DFT results

ZrTiH2 [P-4m2] by LDA → density of states within about 0.4 eV of the Fermi level 0.669 states/eV per atom
monoclinic Ga2O3, (100)-oriented surface, film thickness 5.9 Å by HSE06@PBE → electron affinity 4.18 eV [experimental value: electron affinity 4 eV (single crystal, (100) face, photoemission spectroscopy)]
TiGeSi2O8 [Immm, orthorhombic], neutral Ti-on-Si antisite defect, 36-atom host supercell by HSEsol → calculated widest gap near the Fermi level 3.306 eV, calculated gap between filled and empty levels 3.306 eV
IrNiGe2 [Pmn21] by SevenNet-l3i5 (machine-learned potential) (remark: without LO-TO splitting) → top optical phonon 254 cm⁻¹
CdAs2O6 [P-31m, trigonal], (11-20)-oriented surface, film thickness 4.9 Å by PET-MAD-S 1.6 (machine-learned potential) → surface energy 0.87 J/m²
SnGeSi6O16 [Fmmm, orthorhombic] by rigid-ion Morse (force field) → volume 8.9 Å³ per atom
In4Ga3P6As [Cm, monoclinic] by PET-MAD-S 1.6 (machine-learned potential) → energy of formation -0.41 eV per atom
α-LiAlO2 by vdW-DF-cx → volume 8.3 Å³ per atom [experimental value: LiAlO2 (P41212): volume 10.52 Å³/atom (diffraction)]
TaNbN2 [C2, monoclinic] by GGA-PBEsol → energy of formation -1.34 eV per atom
BaFe2S4 [I4/m, tetragonal] by LDA → density of states within about 0.2 eV of the Fermi level 0.595 states/eV per atom
orthorhombic MgSiN2 [Pna2_1, orthorhombic], (010)-oriented surface, film thickness 16.2 Å by LDA → calculated smallest direct gap 3.282 eV [experimental value: MgSiN2 (Pna21): smallest direct gap 6.35 eV (film, optical transmittance)]
HfTiN2Cl2 [Pmm2, orthorhombic] by rev-vdW-DF2 (remark: doubtful) → mean electron mass 0.50 electron masses
willemite-II Si3N4 [I-43d, cubic], neutral Si-site vacancy, 28-atom host supercell by GGA-PBE → calculated widest gap near the Fermi level 3.323 eV, calculated gap between filled and empty levels 0.000 eV [experimental value: undoped Si3N4 (amorphous): band gap 5.0 eV (298 K)]
Ga3AlP4 [Amm2, orthorhombic] by HSE03 → calculated band gap 2.12 eV
W3MoS7Se [P3m1, trigonal], neutral Se interstitial, 48-atom host supercell by PBE+D3(BJ) → largest shift of a host atom 1.490 Å
Ge3Sn3Si2 [Cm, monoclinic] by PET-MAD-S 1.6 (machine-learned potential) → volume 28.0 Å³ per atom
Ni4GeSi3 [Pmm2, orthorhombic] by rSCAN → calculated band gap 0.00 eV
Co3NiAl4 [Im-3m, cubic] by GGA-PBEsol → net moment 0.09 μB per atom
Sn2Si4C5Ge [Cm, monoclinic] by PBEsol+D3(BJ) → density of states within about 0.4 eV of the Fermi level 0.091 states/eV per atom
KLaTi2O6 [Fm-3m, cubic] by GGA-PBE → volume 12.2 Å³ per atom
Ge4H, atomically thin sheet, outermost H replaced by Cl by GGA-PBEsol → mean distance to the nearest neighbour 2.340 Å, height between the outermost atoms 14.91 Å, distance from a replaced site to the nearest atom of the rest of the film 2.165 Å
Bi2InSbS2Te4 [Pm, monoclinic] by SevenNet-l3i5+D3(BJ) (machine-learned potential) → energy of formation -0.33 eV per atom
CsKGeF6 [P3m1, trigonal] by GGA-PBEsol → density 3.816 g/cm³, mean distance to the nearest neighbour 2.057 Å, lattice constant a 5.873 Å, mean distance from K to its 12 nearest neighbours 3.035 Å
ferrotapiolite (FeTa2O6), (100)-oriented surface, film thickness 4.8 Å by HSE → calculated band gap 2.13 eV
ZrSnSe4 [P2/m] by optB88-vdW → lowest optical phonon at the zone centre (negative if imaginary) 23.21 cm⁻¹
Hf2Ta2NbC5 [C2/m, monoclinic], B-on-C substitution (next to 1 Hf, 2 Nb and 3 Ta), substituted fraction x = 1/15 by PET-OMat-S (machine-learned potential) → substitution energy 0.11 eV
Cu2ScGaO4 [P-3m1, trigonal] by GGA-PBEsol → shear modulus (Hill average) 50.15 GPa, Young's modulus (Hill average) 135.7 GPa, elastic constant C11 215.7 GPa, elastic constant C13 109.0 GPa
WMoTe4 [Pm, monoclinic], neutral W-site vacancy (site 1 of 2), 24-atom host supercell by r²SCAN → density of states within about 0.4 eV of the Fermi level 0.442 states/eV per atom
Ga2AlAs3 [P3m1, trigonal], (11-20)-oriented surface, film thickness 4.0 Å by GGA-PBEsol → surface energy 0.60 J/m²
rutile TiO2 [P42/mnm] by LDA → lattice constant a 4.555 Å, lattice constant c 2.923 Å, density 4.374 g/cm³, mean distance to the nearest neighbour 1.932 Å, shortest distance between two atoms 1.932 Å [experimental value: a = 4.593, c = 2.961 Å (rutile), density 4.2 g/cm³ (rutile, specific gravity)]
Sr2H3NO6 [P-62m, hexagonal] by r²SCAN → energy of formation -1.71 eV per atom
Y3Sc2InN6 [Pmm2], neutral N interstitial, 24-atom cell, from the pure elements by LDA (remark: doubtful: it includes the strain energy of another functional's geometry) → defect formation energy 1.18 eV